Calculated properties

Calculations on cubic Ge1 Mn1 Rh1 Ru1 [F-43m] with DFT-PBEsol (remark: without LO-TO splitting) yield a highest zone-center phonon of 249 cm-1.

With DFT-PBEsol, we obtain for In2Al3GaAs4Sb2 [Cm] a bulk modulus of 58 GPa.

With PET-OMAD-S (machine-learned potential), we obtain for tetragonal ordered Hf0.5Zr0.5Zn [P4mm] a formation energy of -0.18 eV/atom.

Calculations on tetragonal Fe2 Ge2 Y1 [I4/mmm] with rMS-RPBEl (remark: doubtful: it relaxed to a cell whose proportions differ from the given one's by over 8%) yield a calculated band gap of 0.00 eV. Experimentally, Fe2 Ge2 Y1 (I4/mmm) has a band gap of 0 eV (a metal, no gap).

Calculations on monoclinic Bi1 Cl3 F1 Rb1 [Cm] with DFT-r2SCAN yield a formation energy of -1.84 eV/atom.

With TM, we obtain for tetragonal Rb2 Se4 Ta1 Tl1 [I-42m] a volume of 32.8 Å³/atom.

Calculations on tetragonal Pt2 Rh1 Zn1 [I-4m2] with DFT-r2SCAN yield a lattice constant a of 3.891 Å, a lattice constant c of 7.629 Å, a density of 16.05 g/cm³ and a mean distance to the nearest neighbour of 2.725 Å.

Calculations on orthorhombic Cd1 Pb2 S1 Se2 [Imm2] with DFT (LDA) yield a bulk modulus of 65 GPa.